cubic LiIrIn2 in Fm-3m / PBEsol / volume 16.7 Å³ per atom [expt.: volume 16.88 Å³/atom (diffraction)]
rhombohedral Pd2Zn3 in R-3m / HSE06 / volume 14.4 Å³ per atom
Ga6Sb3SeS2 in C2/m / HISS / volume 21.0 Å³ per atom
rhombohedral ScInSb2S6 in R3m / BEEF-vdW / volume 25.1 Å³ per atom
tetragonal lanthanum orthovanadate, pressure: 1.5 GPa / CHGNet 0.3.0 (machine-learned potential) / volume 15.3 Å³ per atom [expt.: LaVO4 (P21/c) at ambient pressure: volume 13.90 Å³/atom (293 K, diffraction)]
trigonal TlCu3O2 in P-3m1 / HSE06 / volume 17.9 Å³ per atom
trigonal ordered In0.5Al1.5NAs in P3m1, pressure: 20 GPa / PBEsol / volume 15.0 Å³ per atom
HfTiMnPd in P4mm / PBEsol / volume 15.1 Å³ per atom
orthorhombic V3Rh5 in Amm2 / r2SCAN / volume 13.4 Å³ per atom
orthorhombic SnPbSeTe in Pmn2_1 / SCAN+rVV10 / volume 30.8 Å³ per atom
NbTaAl in Imma / r2SCAN+SOC / volume 17.6 Å³ per atom
fcc copper, (110) biaxial strain, ε = +1% / r2SCAN / volume 11.6 Å³ per atom [expt.: unstrained Cu (Fm-3m): volume 11.83 Å³/atom (diffraction)]
orthorhombic TiWCoCu in Pmmm, uniaxially strained by +2% along [001] / PBEsol / volume 13.0 Å³ per atom
rhombohedral Sc2MoGa3 in R-3m / r2SCAN-L / volume 17.5 Å³ per atom
orthorhombic ordered Na2AuP0.5As0.5 in Amm2 / r2SCAN / volume 21.9 Å³ per atom
trigonal YTlGeI6 in P312 / PBEsol / volume 41.3 Å³ per atom